DFT results

GeSSe, 2D sheet, fixed SnSSe cell by hybrid DFT (HSE06) -> computed bandgap 1.03 eV
NiFe (space group Pm-3m, #221) by DFT (PBEsol) -> net magnetization 1.69 μB/atom; vs measured: Fe0.5Ni0.5 (alloy, Fm-3m): saturation moment per atom = 1.56 μB (single crystal, 300 K, disordered, volume magnetization)
stishovite (SiO2) (space group P42/mnm), +2.25% shear strain between [110] and [001] by BKS (force field) -> energy difference ΔE with respect to the unstrained lattice 3.317 meV atom⁻¹, τ_shear 6.198 GPa
GeSi9 (space group R3m) by DFT (PBE) -> direction-averaged hole mass m_h (harmonic mean) 0.207 m₀
ordered In0.75Al0.25P (space group P3m1, #156) by MACE-MPA-0+D3(BJ) (machine-learned potential) -> formation enthalpy -0.25 eV per atom
R8 Si (space group R-3), -1% biaxial strain in the (0001) plane by DFT (PBEsol) (remark: without LO-TO splitting) -> highest Γ-point phonon frequency 494 cm⁻¹; vs measured: unstrained Si (Fd-3m): highest zone-centre phonon = 521 cm⁻¹ (at room temperature, by Raman spectroscopy)
W8CoNiSi2 (space group P422, #89) by revPBE -> electronic density of states near the Fermi level (within about 0.4 eV) 0.549 states/eV per atom
Ca2HfRuO6 (space group I4/m, #87) by DFT-LDA (remark: doubtful: it includes the strain energy of another functional's geometry) -> formation enthalpy -3.04 eV per atom
Hf3Nb3C4 (space group P3m1, #156) by rSCAN (remark: doubtful: it includes the strain energy of another functional's geometry) -> formation enthalpy -0.69 eV per atom
Sn (space group Pm-3m) by r2SCAN+rVV10 -> VRH shear modulus G 18.71 GPa, E_VRH 50.59 GPa, elastic stiffness c11 140.5 GPa, elastic stiffness c12 15.26 GPa, elastic stiffness c44 5.70 GPa, ν_H 0.352; vs measured: Sn (I41/amd): shear modulus = 19 GPa (single crystal); Sn (beta (white tin), I41/amd): Poisson's ratio = 0.33; Sn (β, I41/amd): Young's modulus = 49.9 GPa (293 K)
Nb3Co2NiSi3 (space group P3m1, #156) by DFT (PBE) -> volume per atom 15.2 Å3/atom
Li3Cu5O4 (space group C2, #5) by DFT (r2SCAN) -> volume per atom 12.4 Å3/atom
ScH2F (space group P4/mmm, #123) by DFT (PBEsol) (remark: without LO-TO splitting) -> highest Γ-point phonon frequency 1480 cm⁻¹
Fe8Co7Ni (space group P4/mmm), -0.5% biaxial strain in the (001) plane by EAM (force field) -> energy difference ΔE with respect to the unstrained lattice 0.202 meV atom⁻¹, average in-plane stress (tensile positive) -0.578 GPa
Nb3ZrO8 (space group I-42m) by MACE-MPA-0 (machine-learned potential) -> formation enthalpy -2.69 eV per atom
β-NaS, (0001)-plane biaxial strain: +3%, cell clamped out of plane by HSE06@PBE -> computed minimum direct band gap 2.371 eV
InGaO3 (space group Cm), -1.2% uniaxial strain along [010] by HSE03 -> computed minimum direct band gap 2.592 eV; vs measured: unstrained InGaO3 (β-Ga2O3 type, C2/m): band gap = 3.3 eV (approximate)
ordered TiGa0.5Al0.5 (space group Pmm2, #25) by PET-OMat-S (machine-learned potential) -> volume per atom 16.0 Å3/atom
Y2HfTiO7 (space group Cm, #8) by MACE-MPA-0 (machine-learned potential) -> bulk elastic modulus 114 GPa
GaAl (space group R-3m) by PET-OMAD-S (machine-learned potential) (remark: without LO-TO splitting) -> highest Γ-point phonon frequency 248 cm⁻¹
CrMoN2 (space group Pmm2, #25) by DFT (PBE) (remark: without LO-TO splitting) -> highest Γ-point phonon frequency 625 cm⁻¹
CuZr (space group Cm), +1.6% uniaxial strain along [100] by DFT (PBEsol) -> maximum first-shell bond length around zirconium 3.325 Å, average transverse strain -0.596 %
Ti3NbSi8 (space group Cm, #8) by PET-OMat-S (machine-learned potential) -> lowest optical phonon frequency at Γ (imaginary shown as negative) 156.3 cm⁻¹
FePdB2 (space group Amm2, #38) by DFT (PBE) -> electronic density of states near the Fermi level (within about 0.2 eV) 0.391 states/eV per atom, average Fermi velocity 3.629 10⁵ m/s, spin polarization P close to the Fermi level -15.65 %, maximum site-projected spin moment 1.531 μ_B